Simulation summary

HSE06@PBE gives Ag₅Cl₃Br₂ [No. 71] a calculated E_g (direct) of 2.249 eV.

r2SCAN+D3(BJ) predicts that the neutral point defect V_Mo (site 1 of 2) in Mo₃SnS₈ [No. 187] (36-atom supercell, referenced to the pure elements) has a formation enthalpy of 6.10 eV.

PBE+D3(BJ) gives a sheet of MnBiSbTe4 [R3m] (2 layers) a cleavage energy of 0.46 J/m2.

r2SCAN predicts that Si substituting for Ga in GaAl3O6 [R3] (1 in 4) has a substitution energy E_sub of 2.34 eV.

PBEsol predicts that Ti substituting for Sc in L12 ScAl3 [Pm-3m] (12.5% Ti) has a density of states within about 0.4 eV of the Fermi energy of 0.330 states/eV per atom.

r2SCAN predicts that a (001)-oriented surface of NaSb [No. 14] (11.0 Å thick) has an avg. NN distance r_NN of 3.032 Å, a slab thickness between the outermost nuclei of 9.630 Å and a closest atom–atom distance of 2.864 Å.

PBE gives a (101)-oriented surface of HfNbO₄ [No. 123] (11.6 Å thick) an E_vac − E_F of 3.83 eV.

PBE predicts that the point defect Pb_In in InCu₃O₂ [No. 166] (1 of 4 replaced) has a substitution energy E_sub of 0.45 eV.

r2SCAN predicts that N substituting for O (site 2 of 5) in B-type Sc2O3 [C2/m] (1 in 18) has a net spin magnetisation per cell of 1 μB and a highest spin magnetic moment among all atomic sites of 0.621 μB.

PBE predicts that a neutral N vacancy (next to 1 Si) in ZnSiN2 [R3m] (28-atom cell) has a net spin magnetisation per cell of 1 μB and a highest spin magnetic moment among all atomic sites of 0.214 μB.

SevenNet-l3i5 (machine-learned potential) gives a (112̄0)-oriented surface of Pd₂SeTe [No. 187] (8.1 Å thick) a surface energy of 0.26 J/m2.

PW91 predicts that Ti₄AlSi₄Ge₃ [No. 5] has a heat of formation of -0.43 eV per atom.

PBEsol predicts that a (010)-oriented surface of WMoGeSi₃ [No. 38] (9.1 Å thick) has an avg. NN distance r_NN of 2.534 Å, a slab thickness between the outermost nuclei of 7.256 Å and a closest atom–atom distance of 2.495 Å.

PBEsol predicts that a (010)-oriented surface of CoPt₂Ni₂ [No. 44] (7.2 Å thick) has an avg. NN distance r_NN of 2.431 Å, a slab thickness between the outermost nuclei of 5.519 Å and a closest atom–atom distance of 2.288 Å.

PBE predicts that a (112̄0)-oriented surface of NiAs₂O₆ [No. 162] (7.3 Å thick) has a surface energy of 1.02 J/m2.

Measurements on bulk CdSnO3 (ilmenite, R-3) find a band gap of 3.07 eV. r2SCAN predicts that a (112̄0)-oriented surface of ilmenite cadmium metastannate (5.5 Å thick) has a calculated band-gap energy of 1.84 eV.

WC gives a (111)-oriented slab of NiSi₂ (nickel disilicide) (about 12 Å thick, with vanadium in place of the outermost silicon) a magnetic moment of 0.25 Bohr magnetons per atom.

PBE+D3(BJ) gives NbSeTe [No. 164] (remark: doubtful) a density of states within about 0.4 eV of the Fermi energy of 0.770 states/eV per atom.

LDA+SOC gives a two-dimensional (2D) nanosheet of rhombohedral tungsten disulfide (3-layer-thick film) (remark: doubtful) an EA of 4.31 eV.

PBE+D3(BJ) predicts that a two-dimensional (2D) nanosheet of β-gallium selenide (4-layer-thick film) has a cleavage energy of 0.30 J/m2.

PBE gives the (11-20) surface of Cd4S3Se [P3m1] (4.2 Å film) a surface energy of 0.24 J/m2.

LDA predicts that jacutingaite (Pt₂HgSe₃) has a density of states within about 0.4 eV of the Fermi energy of 0.172 states/eV per atom.

PBEsol predicts that the point defect Mg_Pb in Ti₃Pb [No. 194] (doped with 16.7% magnesium and biaxially strained by +1.2% in the (0001) plane) has a lattice parameter along the a axis of 5.974 Å, a length of lattice vector c of 4.695 Å, a mean dopant-site bond length (CN = 12) of 2.941 Å and a change in average atomic volume of -0.196 %.

In the lab, CrB2 (P6/mmm) shows an ordered moment of 0.5 μB (for Cr, in a cycloidal order, by neutron scattering, on a very thin sample). PBE predicts that AlB2-type chromium diboride has a density of states within about 0.2 eV of the Fermi energy of 0.868 states/eV per atom, a Fermi velocity averaged over the Fermi surface of 2.592 10⁵ m/s, a spin polarisation in the vicinity of the Fermi level of 57.95 % and a highest spin magnetic moment among all atomic sites of 0.735 μB.

Experiment gives CoSbS (phase not stated) a band gap of 0.69 eV (from high-temperature resistivity, resistivity Arrhenius fit). LAK predicts that CoSbS (cobalt antimony sulfide) [No. 198] has a calculated largest energy gap near the Fermi level of 1.000 eV and a calculated E_gap (HOMO-LUMO) of 1.000 eV.

PET-MAD-S 1.6 (machine-learned potential) predicts that Sr₃CdGe₄Si [No. 8] has a heat of formation of -0.48 eV per atom.

Measurements on the (001) surface of Fe (Im-3m) find a work function of 4.67 eV ((001) face). PBE gives a (001)-oriented surface of α-iron (12.9 Å thick) an E_vac − E_F of 3.94 eV.

r2SCAN gives the point defect Zn_Al (12-fold site) in La₃Al₁₁ [No. 12] (1 of 22 replaced) a density of states within about 0.4 eV of the Fermi energy of 0.317 states/eV per atom.

PBE+D3(BJ) gives the neutral point defect V_Te in 1T-iridium ditelluride (27-atom cell, Ir-rich growth conditions) a formation enthalpy of 2.39 eV.

PBEsol gives Ba2SnRuO6 [P4/mmm] a calculated band-gap energy of 0.00 eV.

optB88-vdW predicts that the point defect La_Ba in Ba (barium) [No. 229] (1 of 32 replaced) (remark: doubtful: it includes the strain energy of another functional's geometry) has a substitution energy E_sub of 0.33 eV.

PBEsol gives the neutral point defect P_Ga in In₃GaP₃As [No. 160] (32-atom supercell) a net spin magnetisation per cell of 0.060 μB and a highest spin magnetic moment among all atomic sites of 0.003 μB.